Simulation summary

Compound & Symmetry & System & Method & Remark & Result & measured \\
\hline
β-Si$_3$N$_4$ & P6$_3$/m & - & GGA-PBEsol & without LO-TO splitting & highest phonon wavenumber at q = 0 (without LO–TO splitting) 1043 cm-1 & highest zone-centre phonon 1047 cm⁻¹ (Raman) \\
GeSi$_2$O$_6$ & C2 & uniaxial strain ε = +2.4% along [001] & HSE06@PBE & - & calculated E$_g$ (direct) 6.826 eV & - \\
scandium yttrium nitride (ScYN$_2$) & P4/mmm & - & r2SCAN meta-GGA & - & calculated E$_g$ (direct) 0.441 eV & - \\
aluminum indium gallium arsenide (AlIn$_2$GaAs$_4$) & P$\bar{4}$2m & - & GGA-PBEsol & - & lowest ω$_{opt}$(Γ) (< 0 if imaginary) 47.26 cm-1 & - \\
strontium niobium ruthenium oxide (Sr$_2$NbRuO$_6$) & I4/m & - & HSEsol & - & magnetization M 0.10 μ_B/atom & - \\
TiSiC$_2$ & P6$_3$mc & uniaxial strain ε = -0.8% along [0001] & GGA-PBEsol & - & average lateral strain 0.224 % & - \\
CdSiSeTe$_2$ & R3m & - & rVV10 & - & mean atomic volume 27.2 Å³ per atom & - \\
NaPF6 & Fm-3m & - & PBE0@PBE & - & calculated E$_g$ (direct) 10.49 eV & - \\
ScCuOS & Pmm2 & - & GGA-PBE & - & calculated band gap 0.21 eV & - \\
yttrium scandium indium nitride (YSc$_6$InN$_8$) & C2/m & external pressure of 3 GPa & GGA-PBE & - & maximum first-shell bond length around scandium 2.322 Å; relative change in volume ΔV/V$_0$ -1.545 % & - \\
intermetallic CeZr & R$\bar{3}$m & (0001) biaxial strain, ε = +1% & GGA-PBEsol & - & calculated band gap 0.00 eV & - \\
alpha-Co$_2$Si & - & non-spin-polarized & WC & - & average DOS within approximately ±0.4 eV of the Fermi level 1.038 states/eV per atom & - \\
GaB$_5$N$_3$P$_3$ & Amm2 & - & PET-OMat-S+D3(BJ) (machine-learned potential) & - & lowest ω$_{opt}$(Γ) (< 0 if imaginary) -174.2 cm-1 & - \\
lithium iron cobalt oxide (LiFe$_2$Co$_3$O$_8$) & R3m & - & PBE+U & - & maximum spin magnetic moment on a single atom 4.250 Bohr magnetons & - \\
silver carbide (AgC$_{12}$) & P6/mmm & - & vdW-DF-cx & doubtful: it relaxed to a cell whose proportions differ from the given one's by over 8% & lowest ω$_{opt}$(Γ) (< 0 if imaginary) -33.53 cm-1 & - \\
Zn$_7$S$_6$Se & R3m & - & GGA-PBE & - & mean atomic volume 20.7 Å³ per atom & - \\